Calculated properties

Pt2B [Pnnm, no. 58]; rev-vdW-DF2; energy of formation -0.24 eV/atom
palmierite-type Sr3V2O8; r2SCAN, harmonic; lowest optical phonon at Γ (negative if imaginary) by r2SCAN -67 cm⁻¹; highest phonon at Γ without the LO shift by r2SCAN 900 cm⁻¹; lowest phonon among the waves that double the cell (negative if imaginary) by r2SCAN -66 cm⁻¹; most imaginary phonon (negative, or 0 if there is none) by r2SCAN -67 cm⁻¹; top of the phonon spectrum by r2SCAN 973 cm⁻¹
InGeSe [R-3m]; HSE06; complexity factor of the electrons in HSE06 0.9; electron mass in HSE06, in the lightest direction 0.08 mₑ; electron mass in HSE06, in the heaviest direction 0.08 mₑ; least vertical distance from the electrons' band to the next, near its edge, in HSE06 0.87 eV; assured complexity factor of the electrons in HSE06 0.9; assured density-of-states mass of the electrons in HSE06 0.08 mₑ
ScZr3 [P63/mmc]; r2SCAN with the coupling to phonons; Sommerfeld coefficient γ in r2SCAN 10.52 mJ/(mol K²)
WAlSi [P3212]; r2SCAN; bulk modulus 206 GPa
Y2Se [Cmcm, no. 63], (130) surface; r2SCAN; surface energy 0.79 J/m2
AgZn3InS5 [P1, no. 1]; r2SCAN; lattice thermal conductivity in its best direction at 300 K by the Boltzmann equation in r2SCAN 4.31 W/(m K)
HfSiSe [P4/nmm, no. 129]; Eliashberg theory (on r2SCAN's linear response, with PBEsol's spin-orbit correction); Sommerfeld coefficient γ in r2SCAN, with any correction for spin-orbit coupling 1.28 mJ/(mol K²); superconducting temperature by anisotropic Eliashberg theory in r2SCAN, with any correction for spin-orbit coupling 0.0 K; electron-phonon coupling λ in r2SCAN, with any correction for spin-orbit coupling 0.16; superconducting temperature by isotropic Eliashberg theory in r2SCAN, with any correction for spin-orbit coupling 0.0 K; product of λ and the phonons' mean square energy 132 meV²; logarithmic mean energy of the phonons that couple in r2SCAN, with any correction for spin-orbit coupling 17.4 meV
Ca5Ag3 [I4/mcm, no. 140], (001) surface; r2SCAN; work function 3.06 eV
Co2P3O10 [P-1, no. 2]; r2SCAN+U; density 2.73 g/cm³; energy above competing phases 52 meV/atom
GdIrSi3 [I4mm]; r2SCAN; shear modulus 68 GPa; Young's modulus 175 GPa
PrNdSb [I4/mmm]; rev-vdW-DF2; energy of formation -0.88 eV/atom
Sr5Ta2O10 [Cmc21, no. 36]; r2SCANh; net moment 0.00 μB/atom
LiZn2InS4 [I-42m, no. 121]; r2SCAN+rVV10; volume 20.7 Å³/atom
InBi [F-43m]; r2SCAN with spin-orbit coupling; band gap by r2SCAN with spin-orbit coupling 0.00 eV
CaIr2Zn9 [I41/amd, no. 141]; r2SCAN; volume 15.7 Å³/atom
pyrite-type RuTe2; r2SCAN; theoretical band gap 0.29 eV; vs measured: band gap = 0.39 eV (single crystal, optical absorption)
L12 Fe3Al [Pm-3m]; r2SCAN, quasi-harmonic to first order; mean linear thermal expansion at 300 K by r2SCAN 11.07 10⁻⁶/K; mean linear thermal expansion from 300 to 1000 K by r2SCAN 12.3 10⁻⁶/K; mean Grüneisen parameter at 300 K by r2SCAN 1.73; thermal pressure coefficient at 300 K by r2SCAN 5.34 MPa/K; vs measured: Fe3Al (DO3, Fm-3m): linear thermal expansion coefficient = 11.5 10⁻⁶/K (listed for Cr-containing Fe3Al (about 5% Cr, minor Mo, Nb, Zr, B))
LaGaSe2 [Pm, no. 6], temperature: 600, bands: hse06, doping: 19; Boltzmann transport at a constant relaxation time (r2SCAN's bands fitted to HSE06's, with spin-orbit coupling); Seebeck coefficient with 10¹⁹ holes per cm³ at 600 K from the bands alone 312 μV/K; conductivity mass with 10¹⁹ holes per cm³ at 600 K 0.42 mₑ; complexity factor with 10¹⁹ holes per cm³ at 600 K 1.5; peak power factor with holes at 600 K for 10 fs 19.5 μW/(cm K²); peak power factor with holes at 600 K for 10 fs along the best axis 28.5 μW/(cm K²); ratio of the best axis's peak power factor with holes at 600 K to the worst axis's at that doping 2.6
RbTbTe2 [R-3m, no. 166]; r2SCAN (remark: 4f moments left out); net moment 0.00 μB/atom
BaSrO2 [R-3m, no. 166]; Boltzmann equation in r2SCAN; share of the lattice thermal conductivity that is tunnelling between modes at 300 K by the Boltzmann equation in r2SCAN 5.71 %; ratio of the best direction's lattice thermal conductivity to the worst's at 300 K by the Boltzmann equation in r2SCAN 1.02; lattice thermal conductivity in its worst direction at 300 K by the Boltzmann equation in r2SCAN 3.94 W/(m K); mean width of the phonons, as a share of their frequency, at 300 K by the Boltzmann equation in r2SCAN 4.65 %; mean lattice thermal conductivity in r2SCAN at 300 K 3.96 W/(m K)
CaIn [I4/mmm], (312) surface; r2SCAN+rVV10; work function 3.24 eV
NaScSnO4 [Pmc21, no. 26]; HSE06; theoretical least direct gap 4.66 eV; density 5.00 g/cm³; energy above competing phases 6 meV/atom
BaCaCrF7 [P21/c], (110) surface; r2SCAN+U; surface energy 0.48 J/m2
La3B2N4 [Immm, no. 71]; phonons alone in r2SCAN, at 300 K; mean free path of electrons at 300 K in r2SCAN 14.7 nm
LuZnGaO4 [R3m]; r2SCANh; theoretical least direct gap 3.78 eV; theoretical band gap with spin-orbit coupling 3.74 eV; density 7.46 g/cm³; energy above competing phases 40 meV/atom
ZrSnO4 [P2/c], temperature: 300; Boltzmann equation in r2SCAN; mean lattice thermal conductivity at 300 K by the Boltzmann equation in r2SCAN 12.47 W/(m K); lattice thermal conductivity in r2SCAN at 300 K in the worst direction 10.37 W/(m K); ratio of the best direction's lattice thermal conductivity to the worst's at 300 K by the Boltzmann equation in r2SCAN 1.35; mean width of the phonons, as a share of their frequency, at 300 K by the Boltzmann equation in r2SCAN 1.33 %; share of the lattice thermal conductivity that is tunnelling between modes at 300 K by the Boltzmann equation in r2SCAN 3.06 %
Sc3Se3S [I4132]; r2SCAN+rVV10, with independent particles; film's extinction coefficient k at 193 nm 1.69; film's refractive index n at 193 nm 1.85
Zr5Ge3 [P63/mcm, no. 193]; r2SCAN+rVV10; density 7.10 g/cm³; energy above competing phases -11 meV/atom; cohesive energy 6.16 eV/atom; states at Fermi level 0.41 per eV per atom; vs measured: density = 7.29 g/cm³ (Mn5Si3 type, x-ray density)
hexagonal La2O3 [P-3m1]; an optimally tuned hybrid with spin-orbit coupling; theoretical band gap 5.78 eV; vs measured: band gap = 5.8 eV (hexagonal)
Mg2ZrO4 [P4122, no. 91]; r2SCAN; bulk modulus 144 GPa
Heusler Co2MnGe; phonons alone in PBEsol, with the spins held in order, at 300 K; phonon-limited resistivity at 300 K 11.04 μΩ cm; phonon-limited mean free path of electrons at 300 K 12.7 nm; vs measured: resistivity = 48 μΩ cm (L21 Heusler, 295 K, four-point contact)